First-principles data

With PET-OMAD-S (machine-learned potential), we obtain for GaC [P63/mmc] (on the lattice of NbC) a lowest q = 0 optical phonon frequency ν_opt (minus sign if imaginary) of -27.68 cm^-1.

Calculations on scandium monoantimonide (ScSb) [P63/mmc] with DFT-r2SCAN (remark: doubtful: it includes the strain energy of another functional's geometry) yield an E_f of -0.93 eV per atom. In the lab, ScSb (Fm-3m) shows a formation enthalpy of -224 kJ/mol, or -1.161 eV/atom (298 K, direct synthesis calorimetry).